With PBEsol0, we obtain for alpha-GeSe (space group Pnma, #62) (-3% (001) biaxial strain) a computed band gap of 1.7 eV. As measured, unstrained GeSe (Pnma) has a band gap of 1.2 eV (optical). With DFT-r2SCAN, we obtain for TiO2 (space group P6_222, #180) (starting from the P3221 structure) a formation energy per atom of -3.2 eV atom⁻¹. Measurements on TiO2 (phase not stated) find a formation enthalpy of -3.246 eV/atom (298.15 K).